{"formula": "CoNiCuAl3", "sg": "No. 156", "case": "(11-20) plane strained biaxially by +0.8%", "xc": "GGA-PBEsol", "volume [Å³/atom]": 12}
{"formula": "Ba4In2AlGaO10", "sg": "No. 44", "xc": "rMS-RPBEl", "energy of mixing from Ba2InGaO5 and Ba2InAlO5 in the Ima2 structure [meV/atom]": 0.162}
{"formula": "MgScZn", "sg": "No. 189", "xc": "GGA-PBEsol", "density [g/cm³]": 3.862, "mean distance to the nearest neighbour [Å]": 2.770, "lattice constant a [Å]": 7.504, "lattice constant c [Å]": 3.561, "mean distance from the Sc site to its 15 nearest neighbours [Å]": 3.240}
{"formula": "TlGaSSe", "sg": "C2/m", "case": "+3% uniaxial strain along [100]", "xc": "LDA", "calculated band gap [eV]": 0.4}
{"formula": "In3Te4", "sg": "No. 166", "case": "uniaxial [1-100] strain of +1.5%", "xc": "r2SCAN+D3(BJ)", "remark": "without LO-TO splitting", "top optical phonon [cm-1]": 157}
{"formula": "CaCoSn", "sg": "No. 129", "xc": "r²SCAN", "energy of formation [eV/atom]": -0.3}
{"formula": "GdNi4In", "sg": "No. 216", "xc": "AM05+U", "calculated band gap [eV]": 0.0}
{"formula": "enargite-type copper(I) tetrathiophosphate", "case": "(001) plane strained biaxially by -1.6%", "xc": "r2SCAN+D4", "mean electronic relative permittivity": 8.693, "long-wavelength refractive index (mean over directions)": 2.948}
{"formula": "NaAgAl2S4", "sg": "No. 82", "case": "(001) plane strained biaxially by -2%", "xc": "HISS", "lowest optical phonon at the zone centre (negative if imaginary) [cm⁻¹]": 63.99}
{"formula": "HfNb3P4", "sg": "No. 221", "xc": "LDA", "remark": "doubtful", "density of states within about 0.2 eV of the Fermi level [states/eV per atom]": 0.738}
{"formula": "Ag2CaO4", "sg": "No. 88", "xc": "GGA-PBEsol", "energy of formation [eV/atom]": -1.1}
{"formula": "LiO2Cl", "sg": "Cmcm", "case": "at 2 GPa", "xc": "HSE06+D3", "lattice constant a [Å]": 5.126, "lattice constant b [Å]": 6.746, "lattice constant c [Å]": 5.925, "density [g/cm³]": 2.412, "mean distance to the nearest neighbour [Å]": 1.649, "shortest distance from O to its first shell of neighbours [Å]": 1.541}
{"formula": "gallium orthoniobate (GaNbO4)", "sg": "No. 12", "case": "(001) plane strained biaxially by +1.5%", "lab value": "unstrained GaNbO4 (C2): volume = 12.59 Å³/atom (diffraction)", "xc": "r2SCAN+D3(BJ)-ATM", "volume [Å³/atom]": 13}
{"formula": "In2AlP2As", "sg": "No. 119", "case": "fixed Ga2AlP2As cell", "xc": "r²SCAN", "calculated smallest direct gap [eV]": 1.921}
{"formula": "CsLiGeF6", "sg": "No. 149", "xc": "GGA-PBEsol", "lowest optical phonon at the zone centre (negative if imaginary) [cm⁻¹]": 49.75, "mean electronic relative permittivity": 2.009, "long-wavelength refractive index (mean over directions)": 1.417, "birefringence (extraordinary less ordinary index)": 0.012}
{"formula": "Sr4AsSe2I", "sg": "P2/m", "xc": "WC", "remark": "doubtful: it includes the strain energy of another functional's geometry", "energy of formation [eV/atom]": -1.8}
{"formula": "TaSi2C3", "sg": "No. 156", "case": "uniaxial [0001] strain of -1%", "xc": "AM05", "volume [Å³/atom]": 12}
{"formula": "GaAlNP", "sg": "No. 9", "xc": "TM", "remark": "doubtful", "mean electron mass [m_e]": 0.34}
{"formula": "Ba4PtP", "sg": "No. 10", "xc": "r²SCAN", "energy of formation [eV/atom]": -0.8}
{"formula": "L12 Fe3Pt", "sg": "Pm-3m", "case": "-3% biaxial strain in the (111) plane", "xc": "MEAM (force field)", "energy relative to the unstrained cell [meV/atom]": 28.47, "mean in-plane stress, positive in tension [GPa]": -12.97}
{"formula": "Ti2Cd", "sg": "I4/mmm", "xc": "GGA-PBEsol", "energy of formation [eV/atom]": -0.1}
{"formula": "AgZn3InO5", "sg": "No. 1", "xc": "MACE-MPA-0 (machine-learned potential)", "remark": "without LO-TO splitting", "top optical phonon [cm-1]": 539}
{"formula": "CdHg3Zn2Se6", "sg": "No. 156", "xc": "r²SCAN", "energy of formation [eV/atom]": -0.5}
{"formula": "Ga3BP3Sb", "sg": "Amm2", "xc": "r2SCAN+D3(BJ)", "calculated smallest direct gap [eV]": 1.120}